DFT results

Ag2ZnSiSe4 (Pmn2_1, #31); PET-OMat-S+D3(BJ) (machine-learned potential); θD^el 202.9 K
Cu3As (Pm-3m, #221); r²SCAN; volume 23.2 Å³/atom [observed: Cu3As (P-3c1): volume 13.48 Å³/atom (diffraction)]